| formula | symmetry | case | functional | remark | result | measured |
|---|---|---|---|---|---|---|
| cubic spinel MgV₂O₄ | - | under uniaxial strain of +1.6% in the [001] direction, other dimensions fixed | rev-vdW-DF2+U | not the ground state | near-Fermi-level density of states (DOS, window half-width ≈ 0.4 eV) 0.468 states/eV per atom; near-EF spin polarization 100 %; maximum spin magnetic moment on a single atom 1.899 μ_B | MgV2O4 (Fd-3m): ordered moment = 0.47 μB (for V, the component along c, at a low temperature, by neutron diffraction, on a single crystal) |
| PdTaNbS₄Se₂ | Cm, No. 8 | - | r2SCAN+D3(BJ) | - | near-Fermi-level density of states (DOS, window half-width ≈ 0.4 eV) 0.152 states/eV per atom; frequency of the highest optical mode at Γ in the computed cell 381.7 cm^-1; excess enthalpy over a mechanical mixture of C2/m PdTa₂S₄Se₂ and C2/m PdNb₂S₄Se₂ -0.124 meV/atom | - |
| CuPSe | Pnma | - | PBEsol+D3(BJ) | - | near-Fermi-level density of states (DOS, window half-width ≈ 0.4 eV) 0.208 states/eV per atom | - |
| Tm-In compound Tm₂In | P6₃/mmc, No. 194 | - | PBEsol | - | near-Fermi-level density of states (DOS, window half-width ≈ 0.4 eV) 5.053 states/eV per atom; near-EF spin polarization -85.72 %; maximum spin magnetic moment on a single atom 1.357 μ_B | - |